[PBE] rutile SnO2 in P42/mnm, at 6 GPa: calculated electronic band gap = 1.26 eV; vs experiment: SnO2 (rutile, P42/mnm) at ambient pressure: band gap 3.7 eV
[PBEsol] Mo2TiNb in Cmmm, No. 65, with the lattice vectors of NbWMo2: electronic density of states near the Fermi level (within about 0.2 eV) = 1.098 states/eV per atom, average Fermi velocity = 3.954 10⁵ m/s
[PBE] Na2BrCl in P4/mmm: conduction-band effective mass = 0.36 mₑ
[PBEsol] W2Ta in I4/mmm, No. 139: electronic density of states near the Fermi level (within about 0.2 eV) = 0.376 states/eV per atom, average Fermi velocity = 8.327 10⁵ m/s, polycrystalline shear modulus in the Voigt-Reuss-Hill approximation = 128.8 GPa, VRH Young's modulus = 335.5 GPa, stiffness matrix element C11 = 479.6 GPa, stiffness matrix element C12 = 186.8 GPa
[PBEsol] AlInScN3 in P3m1, No. 156: a-axis lattice constant = 3.120 Å, length of lattice vector c = 7.607 Å, theoretical density = 5.923 g/cc, average nearest-neighbour interatomic distance = 2.169 Å
[LDA] GaBP2 in P3m1 (remark: doubtful: the gap is so narrow that the bands may be inverted): conduction-band effective mass = 0.32 mₑ
[PET-MAD-S 1.6 (machine-learned potential)] Mo2Ti in I4/mmm, No. 139: average volume per atom = 16.0 Å³/atom
[PBEsol] NbSiC2 in P3m1, No. 156 (remark: doubtful): electron-phonon resistivity at 300 K = 107.0 micro-ohm cm
[revPBE] Ti2CN in P4/mmm, No. 123 (remark: doubtful: it includes the strain energy of another functional's geometry): energy relative to the composition-weighted average of TiC and TiN in their Fm-3m forms = -38.02 meV atom⁻¹
[HSE06@PBE] Zn2CaAs2 in P-3m1, No. 164, at p = 6 GPa: calculated minimum direct band gap = 1.424 eV
[PET-OMAD-S (machine-learned potential)] BaAlGa in P-6m2 (remark: without LO-TO splitting): top zone-centre optical mode = 260 cm^-1
[PBEsol] AlIn2N2As in I-4m2, No. 119: lowest q = 0 optical phonon frequency ν_opt (minus sign if imaginary) = 59.92 cm^-1
[PBEsol] InI in Cmcm, No. 63, at p = 3 GPa: polycrystalline transverse sound velocity = 1.567 km/s, θD^el = 165.8 K
[PBE] Zn2CdSSe2 in I-4m2, No. 119: lowest q = 0 optical phonon frequency ν_opt (minus sign if imaginary) = 48.61 cm^-1
[PET-OMat-S (machine-learned potential)] Al3Ti in Cmmm, No. 65: average volume per atom = 16.3 Å³/atom
[PBE] zinc-blende BeS in F-43m, No. 216, -3% uniaxial deformation along [111]: lowest q = 0 optical phonon frequency ν_opt (minus sign if imaginary) = 565.5 cm^-1
[PET-OMAD-S (machine-learned potential)] MgCdS2 in P3m1 (remark: without LO-TO splitting): top zone-centre optical mode = 355 cm^-1
[PET-OMAD-S (machine-learned potential)] zircon-type LuPO4: incompressibility = 116 GPa; vs experiment: bulk modulus 169.3 GPa (Hill average of elastic constants measured by Brillouin scattering)
[PBEsol] chalcopyrite GaCuS2 in I-42d, No. 122 (remark: without LO-TO splitting): top zone-centre optical mode = 355 cm^-1; vs experiment: highest zone-centre phonon 372 cm⁻¹ (chalcopyrite, Raman spectroscopy)
[PBEsol] CrB-type ScSi in Cmcm (remark: without LO-TO splitting): top zone-centre optical mode = 400 cm^-1
[PBE] ZB InP, biaxial ε∥ = +0.75%, (111) plane: average volume per atom = 26.6 Å³/atom; vs experiment: unstrained InP (F-43m): volume 25.03 Å³/atom (diffraction)
[SCAN] cubic SrF2 in Fm-3m, No. 225, at p = 20 GPa (remark: doubtful): directional harmonic mean hole mass ⟨1/mh*⟩⁻¹ = 2.875 mₑ
[optB88-vdW] α-Ca: average volume per atom = 40.3 Å³/atom; vs experiment: volume 43.93 Å³/atom (298 K, diffraction)
[LDA] rock-salt NaI: average volume per atom = 30.6 Å³/atom; vs experiment: volume 33.90 Å³/atom (diffraction)